| compound | space group | system | experiment | theory | atomic volume [Å3/atom] |
|---|---|---|---|---|---|
| orthorhombic strontium aluminate (SrAl$_2$O$_4$) | Ama2, orthorhombic | - | SrAl2O4 (P21): volume = 13.71 Å³/atom (diffraction) | rigid-ion Morse (force field) | 13.5 |
| tetragonal Zr$_2$PdSi$_2$ | P4/mbm, tetragonal | - | - | SOGGA | 16.5 |
| tetragonal Ni$_4$IrPdGe$_2$ | P$\bar{4}$m2, tetragonal | - | - | hybrid DFT (HSE06) | 12.2 |
| monoclinic C$_{10}$H$_8$As$_3$O$_6$Nb | C2, monoclinic | - | - | r²SCAN+D3(BJ) | 13.5 |
| orthorhombic Lu$_3$Si$_5$N$_9$O | Pbcm, orthorhombic | - | - | SevenNet-0 (machine-learned potential) | 11.7 |
| Cr3Si-type trimolybdenum silicide | - | - | volume = 14.64 Å³/atom (diffraction) | HISS | 14.2 |
| orthorhombic Fe$_3$Co$_3$PdNi$_5$ | Pmm2, orthorhombic | at 8 GPa | - | DFT (PBEsol) | 10.7 |
| niobium trisulfide-I | - | - | - | rev-vdW-DF2 | 19.0 |
| rhombohedral Cu$_3$VSSe$_3$ | R3m, rhombohedral | - | - | DFT (PBEsol) | 20.3 |
| cubic BaPdZn$_3$ | Pm$\bar{3}$m, cubic | at 4 GPa | - | OFR2 | 21.7 |
| rock-salt tantalum carbide | Fm$\bar{3}$m, cubic | -3.6% biaxial strain in the (111) plane | unstrained TaC (Fm-3m): volume = 11.04 Å³/atom (diffraction) | HSE12 | 10.5 |
| orthorhombic TiNbCo$_5$Ni | Pmm2, orthorhombic | - | - | PET-OMat-S (machine-learned potential) | 11.8 |
| orthorhombic Mo$_3$B$_4$ | Immm, orthorhombic | - | - | DFT (r2SCAN) | 9.6 |
| orthorhombic Cd$_3$Hg$_2$Se$_4$Te | Imm2, orthorhombic | - | - | r²SCAN+D3(BJ)-ATM+SOC | 29.8 |
| orthorhombic Y$_7$Ir$_2$Te$_2$ | Imm2, orthorhombic | +1.5% biaxial strain in the (010) plane | - | PET-OMAD-S (machine-learned potential) | 26.3 |
| rhombohedral Hg$_2$Mg$_5$S$_4$Se$_3$ | R3m, rhombohedral | +3% biaxial strain in the (11-20) plane | - | hybrid DFT (HSE06) | 25.9 |
| rhombohedral In$_4$BNP$_4$ | R3m, rhombohedral | -3.6% uniaxial strain along [0001] | - | DFT (r2SCAN) | 20.4 |
| orthorhombic Sr$_4$TaVN$_2$O$_6$ | Amm2, orthorhombic | - | - | DFT (PBEsol) | 13.9 |
| triclinic C$_{18}$H$_{14}$O$_2$Se$_2$ | P$\bar{1}$, triclinic | +3% biaxial strain in the (001) plane | - | rVV10 | 10.9 |
| trigonal SnGe$_4$Si$_7$ | P3m1, trigonal | +3% biaxial strain in the (0001) plane | - | PET-OMat-S (machine-learned potential) | 23.6 |
| tetragonal CoCu | P4/nmm, tetragonal | at 10 GPa | - | PET-OMat-S (machine-learned potential) | 10.7 |
| orthorhombic Sr$_2$Fe$_3$O$_5$ | Cmmm, orthorhombic | spins ferromagnetic | - | DFT (r2SCAN) | 13.7 |
| Rh4Sb4SeS3 | R3 | +3% biaxial strain in the (0001) plane | - | DFT (PBEsol) | 19.1 |
| trigonal Mg$_4$Zn$_4$S$_7$Se | P3m1, trigonal | -1.5% biaxial strain in the (10-10) plane | - | DFT (PBEsol) | 20.9 |
| PuAl3 | Pm-3m | +1.5% biaxial strain in the (001) plane | - | DFT (LDA) | 18.5 |
| trigonal Ta$_3$W$_2$CN$_4$ | P3m1, trigonal | - | - | DFT (r2SCAN) | 10.6 |
| trigonal Hf$_3$Ta$_2$SbN$_6$ | P3m1, trigonal | - | - | MACE-MPA-0 (machine-learned potential) | 12.4 |
| CrCu2ZnN | P4/mmm | -3% biaxial strain in the (001) plane | - | MACE-MPA-0 (machine-learned potential) | 11.3 |
| rhombohedral ordered ZnS$_{0.25}$Te$_{0.75}$ | R3m, rhombohedral | - | - | DFT (r2SCAN) | 26.2 |
| Ti2MoGe6 | C222 | - | - | r²SCAN+D3(BJ) | 15.2 |
| monoclinic LaMoN$_3$ | P2$_1$/m, monoclinic | +2% biaxial strain in the (001) plane | - | DFT (r2SCAN) | 17.1 |
| Cu2HfTe3 | Imm2 | - | Cu2HfTe3 (C2/m): volume = 24.42 Å³/atom (diffraction) | PET-OMat-S (machine-learned potential) | 29.0 |